Calculated properties

RuNi3Si8 (Pm-3m, no. 221) (+0.8% biaxial strain in the (001) plane) was studied in r2SCAN meta-GGA, where its bulk resistivity at room temperature equals 15.3 μΩ·cm.
mercuric cyanamide (R-3m, no. 166) was studied in PBEsol0 (remark: without LO-TO splitting), where its highest phonon wavenumber at q = 0 (without LO–TO splitting) equals 2033 cm⁻¹.
Cu2CdGeS2Se2 (Fmm2) was studied in r2SCAN meta-GGA, where its minimum optical phonon frequency ω_min at the Γ point (imaginary modes negative) equals 52.38 cm⁻¹, its mean κ_lat (T = 300 K) equals 3.969 W/(m·K) and its average lattice thermal conductivity of the isotopically pure crystal at 300 K equals 4.002 W/(m·K).
Within GAM, KAg2Cl3 (Immm) is found to have a conduction-band effective mass of 0.40 m₀.
BaEu4Mg (P4/mmm, no. 123) was studied in PET-OMat-S (machine-learned potential), where its atomic volume equals 43.3 Å^3/atom.
Within DFT-LDA, C15b MgCu4Sn (+2% biaxial strain in the (001) plane) is found to have an atomic volume of 13.9 Å^3/atom.
Within SevenNet-l3i5 (machine-learned potential), SrB2HfO6 (R-3c, no. 167) is found to have an atomic volume of 12.5 Å^3/atom.
SrRhSb (P63/mmc, no. 194) was studied in BEEF-vdW, where its electronic density of states near the Fermi level (within about 0.2 eV) equals 0.940 states/eV per atom.
Within LAK, BeGeN2 (I-42d, no. 122) (+1.6% biaxial strain in the (100) plane, other dimensions held) is found to have a theoretical band gap Eg of 4.16 eV. As measured, unstrained BeGeN2 (Pmc21) has a band gap of 4.9 eV (powder, diffuse reflectance).
In3AlN4 (P-43m) was studied in r2SCAN meta-GGA (remark: without LO-TO splitting), where its highest phonon wavenumber at q = 0 (without LO–TO splitting) equals 647 cm⁻¹.
YInSbAsO8 (I-4m2, no. 119) was studied in TASK, where its conduction-band effective mass equals 0.40 m₀.
Within HSE06 hybrid DFT, SrMg2PAs (P3m1, no. 156) (on the lattice of CaMg2PAs) is found to have a theoretical band gap Eg of 1.85 eV.
In4NP2As (Cm) was studied in mBEEF, where its atomic volume equals 23.6 Å^3/atom.
Within DFT (PBEsol), Sc2ZnGeO6 (R3, no. 146) is found to have a Debye temperature from elastic constants of 545.5 K.
Within r2SCAN meta-GGA, Co2NiMgN (P4/mmm, no. 123) is found to have a formation energy from the elements of -0.14 eV per atom.
titanium(II) sulfide (P63/mmc, no. 194) (+4.5% shear strain between [11-20] and [1-100]) was studied in PBEsol+DMFT, where its largest long-lived d-shell local moment in the paramagnetic state equals 0.195 μ_B, its largest instantaneous d-shell moment m_inst equals 1.621 μ_B and its quasiparticle mass enhancement factor m*/mb equals 1.279.